Computed values

Co2Cu (P-3m1) by PBE → second-order elastic constant C12 125.3 GPa, second-order elastic constant C13 91.76 GPa, second-order elastic constant C33 320.1 GPa, second-order elastic constant C44 64.06 GPa, largest atomic spin magnetic moment 1.631 μB, ħω_p (directional average) 6.275 eV
cobalt (No. 225) by PBE → second-order elastic constant C12 172.6 GPa, second-order elastic constant C44 144.5 GPa, largest atomic spin magnetic moment 1.669 μB, ν_H 0.295, v_L (polycrystal) 6.205 km/s, polycrystalline transverse sound velocity 3.348 km/s; vs experiment: C12 = 160 GPa (298 K), C44 = 92 GPa (298 K), Poisson's ratio = 0.337 (β (fcc), 298 K); Co (P63/mmc): longitudinal speed of sound = 5.73 km/s (298 K), transverse speed of sound = 3 km/s; Co (cubic close-packed (fcc), nanocrystalline, Fm-3m): ordered moment = 1.8 μB (film, 21.6 nm, for Co, 300 K, SQUID magnetometry)
VMn2Tl (No. 225) by PBEsol (remark: doubtful) → second-order elastic constant C12 105.3 GPa, second-order elastic constant C44 39.79 GPa, largest atomic spin magnetic moment 2.868 μB, ν_H 0.406, v_L (polycrystal) 3.713 km/s, polycrystalline transverse sound velocity 1.476 km/s
Ni (Fm-3m) by PW91 → second-order elastic constant C12 159.2 GPa, second-order elastic constant C44 123.8 GPa, largest atomic spin magnetic moment 0.619 μB; vs experiment: C12 = 153 GPa (298 K), C44 = 124.7 GPa (cubic, single crystal, 298 K), ordered moment = 0.6 μB (for Ni, reduced to saturation at 0 K)
bcc iron by r2SCAN → second-order elastic constant C12 157.1 GPa, second-order elastic constant C44 104.4 GPa, largest atomic spin magnetic moment 2.806 μB, ν_H 0.331, v_L (polycrystal) 5.905 km/s, polycrystalline transverse sound velocity 2.968 km/s; vs experiment: C12 = 140 GPa (α, 298 K), C44 = 118 GPa (bcc, single crystal, 298 K), ordered moment = 2.2 μB (bcc, for Fe, 0 K, neutron diffraction), Poisson's ratio = 0.28 (α, 293 K), longitudinal speed of sound = 5957 m/s (293 K, soft iron), transverse speed of sound = 3225 m/s (polycrystal, soft iron)
Ru2FeTa (Fm-3m) by PBEsol → second-order elastic constant C12 199.5 GPa, second-order elastic constant C44 126.5 GPa, largest atomic spin magnetic moment 3.170 μB, ν_H 0.314, v_L (polycrystal) 5.629 km/s, polycrystalline transverse sound velocity 2.932 km/s
manganese telluride (No. 225) by PBEsol (remark: not the ground state) → second-order elastic constant C12 13.55 GPa, second-order elastic constant C44 21.70 GPa, largest atomic spin magnetic moment 3.935 μB, ν_H 0.242, v_L (polycrystal) 3.738 km/s, polycrystalline transverse sound velocity 2.180 km/s; vs experiment: MnTe (P63/mmc): ordered moment = 4.62 μB (single crystal, for Mn, 2 K, single-crystal neutron diffraction); MnTe (hexagonal, P63/mmc): longitudinal speed of sound = 3.32 km/s (306 K, in 40 kOe magnetic field), transverse speed of sound = 1.83 km/s (81 K, in 40 kOe magnetic field)
Mn (Im-3m) by PBE (remark: not the ground state) → second-order elastic constant C12 231.2 GPa, second-order elastic constant C44 137.9 GPa, largest atomic spin magnetic moment 0.816 μB, ν_H 0.394; vs experiment: Mn (cubic): Poisson's ratio = 0.24; Mn (α (A12), I-43m): ordered moment = 0.5 μB (for Mn, 24g1 site)